Simulation summary

[r2SCAN+D3(BJ)] NaLiCuPS₄ (I4̄), (001)-plane biaxial strain: -1.6% (remark: without LO-TO splitting): top optical phonon = 534 cm-1
[HISS] Hf₂VRh₉ (P3̄m1): calculated band gap = 0.00 eV
[DFT (PBEsol)] LaFe₂Ge₂ (I4/mmm), +1.6% uniaxial strain parallel to [100]: density of states within about 0.2 eV of the Fermi level = 0.789 states/eV per atom, energy relative to the unstrained cell = 1.814 meV/atom, uniaxial stress, positive in tension = 2.401 GPa
[PET-OMat-S (machine-learned potential)] HfRhSi₂ (Pmn2₁): shear modulus (Hill average) = 58.89 GPa, Young's modulus (Hill average) = 158.2 GPa, Poisson's ratio (Hill average) = 0.344, longitudinal speed of sound in a polycrystal = 5.168 km/s, transverse speed of sound in a polycrystal = 2.523 km/s, elastic Debye temperature = 341.0 K
[hybrid DFT (HSE06)] Cd₃Zn₃S₂Te₄ (Cm), +1.5% biaxial (001) strain at constant perpendicular cell length: calculated band gap = 1.03 eV
[DFT (PBEsol)] Y₂Ag₃ (I4/mmm), fixed Sc₂Ag₃ cell (remark: without LO-TO splitting): top optical phonon = 205 cm-1
[r2SCANh] Ba₂SrSeO₆ (R3̄), fixed Ba₂SrTeO₆ cell: calculated smallest direct gap = 3.616 eV
[hybrid DFT (HSE06)] ordered Cs₀.₅Na₀.₅AgTe (P3̄m1): energy of formation = -0.73 eV/atom
[r2SCAN+SOC] Ti₃Mo₃C₄N₂ (P4mm): energy of formation = -0.73 eV/atom
[hybrid DFT (HSE06)] Ba2CuAg3O4 (C2/m): highest zone-centre vibration of the computed cell = 594.2 cm⁻¹, energy of mixing from BaCu2O2 and BaAg2O2 in the I41/amd structure = -2.707 meV/atom
[r2SCAN+D4] LaAuO₂ (R3̄m) (remark: doubtful: it includes the strain energy of another functional's geometry): energy of formation = -2.39 eV/atom
[DFT (PBEsol)] Rb₃TlCl₄ (I4/mmm) (remark: without LO-TO splitting): top optical phonon = 129 cm-1
[hybrid DFT (HSE06)] CaAl2ZrO6 (R3): calculated smallest direct gap = 6.119 eV
[DFT (r2SCAN)] RhAuNi2Ge2 (P4mm): density of states within about 0.4 eV of the Fermi level = 0.234 states/eV per atom, highest zone-centre vibration of the computed cell = 301.6 cm⁻¹
[PBEsol+DMFT] TiSeTe (P63mc): calculated band gap = 0.00 eV
[r2SCAN-L] D022 NbPd₃ (I4/mmm), (110)-plane biaxial strain: -0.5%: density of states within about 0.2 eV of the Fermi level = 0.504 states/eV per atom, mean Fermi velocity = 4.406 10⁵ m/s, energy relative to the unstrained cell = 0.894 meV/atom, mean in-plane stress, positive in tension = -1.814 GPa
[hybrid DFT (HSE06)] YNiSb (P6₃/mmc): volume = 20.8 Å³/atom; vs expt.: YNiSb (F-43m): volume = 20.96 Å³/atom (diffraction)
[PET-MAD-S 1.6 (machine-learned potential)] B₅N₃Sb₂ (Imm2): bulk modulus = 90 GPa
[r2SCAN+SOC] Zr₆Al₂GaC₃ (C2/m), (001)-plane biaxial strain: -2%: density of states within about 0.4 eV of the Fermi level = 0.370 states/eV per atom, energy relative to the unstrained cell = 13.21 meV/atom, mean in-plane stress, positive in tension = -6.231 GPa
[PET-OMat-S (machine-learned potential)] CoBi2O6 (P-31m): elastic constant C44 = 37.48 GPa, Poisson's ratio (Hill average) = 0.324, longitudinal speed of sound in a polycrystal = 4.382 km/s, transverse speed of sound in a polycrystal = 2.236 km/s, elastic Debye temperature = 315.0 K
[DFT (PBEsol)] CaBiPO₆ (P312): elastic constant C33 = 124.0 GPa, elastic constant C44 = 42.19 GPa, Poisson's ratio (Hill average) = 0.294, longitudinal speed of sound in a polycrystal = 5.681 km/s, transverse speed of sound in a polycrystal = 3.069 km/s, elastic Debye temperature = 441.4 K
[DFT (r2SCAN)] Ti₂TaVC₄ (P2/m): electron-phonon coupling constant λ = 0.653, electrons' mean free path at 300 K = 3.640 nm
[DFT (r2SCAN)] ordered Hg₀.₅Zn₀.₅Se (R3m) (remark: without LO-TO splitting): top optical phonon = 223 cm-1
[DFT (r2SCAN)] NaLi₂SeCl (I4mm): energy of formation = -1.57 eV/atom